Simulation summary

Cd3(BO3)As [P63/mmc]
functional: DFT (r2SCAN)
net magnetic moment: 0.0 μB/atom

LiZnGe [F-43m, cubic]
functional: DFT (r2SCAN)
volume: 17 Å³/atom
observed: LiZnGe (P-6m2): volume = 16.49 Å³/atom (diffraction)